DFT results

With MACE-MPA-0 (machine-learned potential), we obtain for HgSiNAs [P3m1] an elastic constant C44 of 4.75 GPa, a Poisson's ratio (Hill average) of 0.406, a longitudinal speed of sound in a polycrystal of 3.998 km/s, a transverse speed of sound in a polycrystal of 1.588 km/s and an elastic Debye temperature of 199.8 K.
As measured, unstrained CsNiCl3 (P63/mmc) has a volume of 25.93 Å³/atom (100 K, diffraction). With PBEsol+U, we obtain for CsNiCl3 (cesium nickel trichloride) [P6_3/mmc] (+2.4% uniaxial strain along [0001]) a volume of 26.1 Å³ per atom.
With DFT (LDA), we obtain for B2NP [P-3m1] a volume of 10.5 Å³ per atom.
Calculations on Fe5Co4Ni [R-3m] (+2.25% biaxial strain in the (0001) plane, other dimensions held) with DFT-PBEsol yield a mean distance to the nearest neighbour of 2.414 Å, a shortest distance from Ni to its first shell of neighbours of 2.437 Å and a longest distance from Ni to its first shell of neighbours of 2.478 Å.
With DFT-PBEsol, we obtain for SrNbBiS6 [P312] a density of states within about 0.2 eV of the Fermi level of 0.427 states/eV per atom.
Calculations on V2CSi [R-3m] (+2.25% biaxial strain in the (0001) plane) with PW91 yield a calculated band gap of 0.00 eV.
Calculations on BaSr2P2O8 [R-3m] (+4.5% biaxial strain in the (0001) plane, other dimensions held) with SevenNet-l3i5+D3(BJ) (machine-learned potential) yield an energy relative to the unstrained cell of 29.05 meV/atom and a mean in-plane stress, positive in tension of 6.803 GPa.
With PET-MAD-S 1.6 (machine-learned potential), we obtain for In2NP [P-4m2] an elastic constant C44 of 49.72 GPa, a Poisson's ratio (Hill average) of 0.318, a Vickers hardness (empirical estimate) of 5.831 GPa, a longitudinal speed of sound in a polycrystal of 5.046 km/s, a transverse speed of sound in a polycrystal of 2.608 km/s and an elastic Debye temperature of 319.8 K.
Calculations on NbMo [R-3m] with MACE-MPA-0 (machine-learned potential) yield an elastic constant C11 of 285.7 GPa, an elastic constant C12 of 167.8 GPa, an elastic constant C13 of 141.6 GPa, an elastic constant C33 of 344.3 GPa and an elastic constant C44 of 8.56 GPa.
Calculations on HfNb3N4 [P-6m2] with DFT-PBE (remark: doubtful: it includes the strain energy of another functional's geometry) yield an energy of formation of -1.30 eV per atom.
Calculations on RbBiO2 [R-3m] with DFT-PBE yield a volume of 19.1 Å³ per atom.
Calculations on Ga4NPAs2 [Pmm2] with GFN1-xTB (tight binding) (remark: doubtful: it relaxed to a cell whose proportions differ from the given one's by over 8%) yield a volume of 26.3 Å³ per atom.